[r2SCAN] CuMg₃O₄ [No. 140]: atomic volume = 9 Å³ per atom
[HSE06] Sr₆ScAl(BO₃)₆ [No. 148]: atomic volume = 12 Å³ per atom
[r2SCAN] K₃SmO₃ [No. 74]: atomic volume = 21 Å³ per atom
[r2SCAN] Zn4Si2O7(OH)2·H2O [Imm2]: atomic volume = 11 Å³ per atom [expt.: volume 11.48 Å³/atom (diffraction)]